DFT results

| crystal | symmetry | theory | result | experiment |
|---|---|---|---|---|
| Co3Al2Si3O12 | Ia-3d | revTPSS | cell parameter a 11.462 Å | a = 11.459 Å (diffraction) |
| orthorhombic LuSi | Cmcm | r2SCAN+rVV10 | E_form -0.88 eV atom⁻¹ | - |
| fayalite (Fe₂SiO₄) | - | r2SCAN+U | bulk modulus B_0 138 GPa | bulk modulus 137.9 GPa (ultrasonic resonance) |
| cubic MnIrSn | F4̄3m | vdW-DF-cx | E_form -0.05 eV atom⁻¹ | - |